W2Se3Te in P3m1, +1% biaxial strain in the (0001) plane
functional: optB88-vdW
average volume per atom: 23.1 A^3/atom

InSn5 in F222, (001) biaxial strain, ε = +1%
functional: PET-OMat-S (machine-learned potential)
average volume per atom: 28.5 A^3/atom

HfWN2 in P-6m2, uniaxial strain ε = -3% along [1-100]
functional: DFT-r2SCAN
average volume per atom: 10.9 A^3/atom

TmNi4Ge12 in Im-3
functional: DFT-PBE
average volume per atom: 17.3 A^3/atom

CsNaPdI2Br4 in I-4m2, at 6 GPa
functional: DFT-r2SCAN
average volume per atom: 28.2 A^3/atom

rutile titania in P42/mnm, (001) biaxial strain, ε = +1.5%
functional: GFN1-xTB (tight binding)
average volume per atom: 9.5 A^3/atom
observed: unstrained TiO2 (P42/mnm): volume = 10.38 Å³/atom (diffraction)

Au2In2SnSb in Pmm2
functional: MACE-MPA-0 (machine-learned potential)
average volume per atom: 25.9 A^3/atom

SnWO5 in Pmn21, at 9 GPa
functional: DFT-r2SCAN
average volume per atom: 13.4 A^3/atom

ordered Sc0.8In0.2N in C2/m, uniaxial strain ε = +1.6% along [001]
functional: DFT-PBEsol
average volume per atom: 11.6 A^3/atom

Sc5InN6 in C2/m, +0.8% biaxial strain in the (001) plane
functional: MACE-MPA-0+D3(BJ) (machine-learned potential)
average volume per atom: 11.5 A^3/atom

GaB2N2As in P3m1, at 2.5 GPa
functional: PET-OMat-S (machine-learned potential)
average volume per atom: 10.5 A^3/atom

BaNi2AsSb in I4mm, uniaxial strain ε = +1.5% along [001]
functional: DFT-PBEsol
average volume per atom: 21.1 A^3/atom

Si7C in Amm2, -2.4% biaxial strain in the (001) plane
functional: DFT-PBE
average volume per atom: 17.1 A^3/atom

Ag2Co7Sn3 in P3m1
functional: DFT-PBEsol
average volume per atom: 13.9 A^3/atom

Cd2BeS2Se in P3m1
functional: PET-OMat-S (machine-learned potential)
average volume per atom: 23.2 A^3/atom

BST50 in Amm2, (001) biaxial strain, ε = +3%
functional: PET-OMat-S (machine-learned potential)
average volume per atom: 13.5 A^3/atom